DFT results

crystal; space group; case; functional; remark; ω_max(Γ) [cm^-1]; measured
Na3NbO8; I-42m; -; PBEsol; without LO-TO splitting; 906; -
SnSi₃Se₈; Pmmm; -; MACE-MPA-0 (machine-learned potential); without LO-TO splitting; 315; -
Ge₂SSe; R3̄m; -; PBE; without LO-TO splitting; 191; -
Cs₂ClBr; P4/mmm; under biaxial strain of +3% in the (001) plane; PBEsol; without LO-TO splitting; 81; -
half-Heusler TiCoSb; F-43m; at 2 GPa; rev-vdW-DF2; without LO-TO splitting; 259; TiCoSb (half-Heusler, F-43m) at ambient pressure: highest zone-centre phonon 264 cm⁻¹ (300 K, Raman spectroscopy)
InGa2PAs2; P3m1; +1% uniaxial strain along [11-20]; PET-OMat-S (machine-learned potential); without LO-TO splitting; 312; -
Ti₃InN₄; Pm3̄m; -; PET-MAD-S 1.6 (machine-learned potential); without LO-TO splitting; 614; -
MnAu2; I4/mmm; -; r2SCAN; without LO-TO splitting; 177; -
BAlAsBi; P3m1; -; SevenNet-l3i5 (machine-learned potential); without LO-TO splitting; 587; -
Ti3GaN4; Pm-3m; -; PBE; without LO-TO splitting; 522; -
alpha-lithium oxide; -; -; PBEsol; without LO-TO splitting; 539; highest zone-centre phonon 520 cm⁻¹ (antifluorite, powder, Raman spectroscopy)
LaPt₂GeSi; Pmm2; -; PET-OMat-S (machine-learned potential); without LO-TO splitting; 323; -
Ga2CS; P3m1; +2% biaxial strain in the (0001) plane; PET-OMAD-S (machine-learned potential); without LO-TO splitting; 617; -
rock-salt ZrN; Fm-3m; -; r2SCAN+SOC; without LO-TO splitting; 488; -
γ-InSe; R3m; -; r2SCAN+D3(BJ)-ATM; without LO-TO splitting; 228; highest zone-centre phonon 227 cm⁻¹ (gamma (layered), Raman)
TiSiC₂; P6₃mc; -; MACE-MPA-0 (machine-learned potential); without LO-TO splitting; 625; -
L10 PtZn; -; -; PBE; without LO-TO splitting; 192; -
wurtzite SiGe; P63mc; -2.4% biaxial strain in the (0001) plane; GFN1-xTB (tight binding); without LO-TO splitting; 359; Si0.5Ge0.5 (diamond-type random alloy, Fd-3m): highest zone-centre phonon 490 cm⁻¹ (film, 300 K, Raman scattering)
beta-PtO2; Pnnm; +2.4% biaxial strain in the (001) plane; PET-OMat-S (machine-learned potential); without LO-TO splitting; 632; unstrained PtO2 (α, P-3m1): highest zone-centre phonon 560 cm⁻¹ (Eg, highest of Raman-active modes only, Raman scattering)
Mg2CdSn2S5; I4/mmm; -; PBE; without LO-TO splitting; 293; -
Fe2Ni2N; P4/mmm; -; MACE-MPA-0 (machine-learned potential); without LO-TO splitting; 495; -
α-cristobalite silica; P4₁2₁2; uniaxial [001] strain of -0.5%; SevenNet-0 (machine-learned potential); without LO-TO splitting; 1165; unstrained SiO2 (P41212): highest zone-centre phonon 1196 cm⁻¹ (powder, infrared spectroscopy)
zirconium germanate; P4̄m2; -; MACE-MPA-0 (machine-learned potential); without LO-TO splitting; 670; ZrGeO4 (I41/a): highest zone-centre phonon 802 cm⁻¹ (powder, Raman spectroscopy)
rock-salt LaSb; Fm-3m; +1.5% biaxial strain in the (001) plane, other dimensions held; r2SCAN; without LO-TO splitting; 119; -
Ta₂SiGe; Pmm2; uniaxial [010] strain of +1%; PBEsol; without LO-TO splitting; 366; -
SnPb₃S₄; Cmmm; pressure: 4 GPa; PBEsol; without LO-TO splitting; 259; -
B1 yttrium monoselenide; -; under biaxial strain of +2.4% in the (001) plane; MACE-MPA-0 (machine-learned potential); without LO-TO splitting; 176; -
MnRh2Sn; Fm-3m; on the lattice of MnRh2Ge; PET-OMat-S (machine-learned potential); without LO-TO splitting; 249; -
InGaBi₂; P4/mmm; -; SevenNet-0 (machine-learned potential); without LO-TO splitting; 80; -
InB₃O₆; C2; cell parameters taken from BiB₃O₆; MACE-MPA-0 (machine-learned potential); without LO-TO splitting; 1315; -
Ga2S3; -; sheet; PET-OMat-S (machine-learned potential); without LO-TO splitting; 331; -
YAl₂N₃; Immm; -; PBEsol; without LO-TO splitting; 652; -